When BaAl2O4 in P6_322 is calculated with r²SCAN, the formation energy from the elements is -3.3 eV atom⁻¹. As measured, BaAl2O4 (P63) has a formation enthalpy of -2324 kJ/mol (298 K, Kubaschewski's thermochemical tables).